Simulation summary

DFT-LDA predicts that rhombohedral tantalum disulfide (TaS2) (R-3m) (remark: without LO-TO splitting) has a top optical phonon of 378 cm⁻¹. Experimentally, TaS2 (2H, P63/mmc) has a highest zone-centre phonon of 404 cm⁻¹ (single crystal, 300 K, Raman spectroscopy). SevenNet-l3i5 (machine-learned potential) predicts that hexagonal tin iron germanide SnFe3Ge2 (P6/mmm) (remark: without LO-TO splitting) has a top optical phonon of 278 cm⁻¹. DFT (PBEsol) predicts that tetragonal Ag-Cu compound Ag2Cu (P4/nmm) (remark: without LO-TO splitting) has a top optical phonon of 220 cm⁻¹. PET-OMat-S (machine-learned potential) predicts that rhombohedral silver yttrium telluride AgYTe2 (R3m) (remark: without LO-TO splitting) has a top optical phonon of 206 cm⁻¹. MACE-MPA-0 (machine-learned potential) predicts that fluorite-type In2Pt (under uniaxial strain of +2.25% in the [110] direction) (remark: without LO-TO splitting) has a top optical phonon of 133 cm⁻¹. PET-OMAD-S (machine-learned potential) predicts that tetragonal potassium sodium cadmium telluride KNaCdTe2 (I-4m2) (remark: without LO-TO splitting) has a top optical phonon of 211 cm⁻¹. r2SCAN meta-GGA predicts that rhombohedral PbZrCaSrO6 (R3) (under uniaxial strain of +1.6% in the [1-100] direction) (remark: without LO-TO splitting) has a top optical phonon of 705 cm⁻¹. HSE06 hybrid DFT gives monoclinic Sc-Mo-Al-Ga compound Sc2MoAl2Ga (C2/m) (remark: without LO-TO splitting) a top optical phonon of 427 cm⁻¹. PET-MAD-S 1.6 (machine-learned potential) predicts that monoclinic Sn5GeSi3C (Cm) (at a pressure of 0.5 GPa) (remark: without LO-TO splitting) has a top optical phonon of 564 cm⁻¹. r2SCAN+D3(BJ) gives monoclinic NbOCl2Br (C2/m) (at a pressure of 8 GPa) (remark: without LO-TO splitting) a top optical phonon of 458 cm⁻¹. DFT (PBEsol) predicts that rhombohedral yttrium ruthenium telluride Y2RuTe (R-3m) (remark: without LO-TO splitting) has a top optical phonon of 187 cm⁻¹. r2SCAN meta-GGA predicts that orthorhombic copper arsenide Cu5As (Cmmm) (remark: without LO-TO splitting) has a top optical phonon of 220 cm⁻¹. MACE-MPA-0 (machine-learned potential) gives tetragonal Hg2GeSiBi4 (I-4) (remark: without LO-TO splitting) a top optical phonon of 252 cm⁻¹. PET-OMat-S (machine-learned potential) gives orthorhombic Mo-Co-Rh-Al compound MoCoRh5Al (Pmmm) (remark: without LO-TO splitting) a top optical phonon of 273 cm⁻¹. vdW-DF3-opt1 gives tetragonal cadmium calcium telluride CdCaTe2 (P4/mmm) (remark: without LO-TO splitting) a top optical phonon of 190 cm⁻¹. DFT (PBEsol) predicts that tetragonal Cu-Ag-Pd compound CuAg2Pd (I4/mmm) (remark: without LO-TO splitting) has a top optical phonon of 211 cm⁻¹.